- orthorhombic Bi2Se3 (#62): PBEsol volume 27 Å³/atom; vs lab value: volume 28.11 Å³/atom (diffraction)
- Ba6RuOsN6O (#146): r2SCAN volume 22 Å³/atom
- LiCa2NTe (C2/m): r2SCAN volume 20 Å³/atom
- C14 Laves phase BaMg2: PET-MAD-S 1.6 (machine-learned potential) volume 35 Å³/atom; vs lab value: volume 34.16 Å³/atom (diffraction)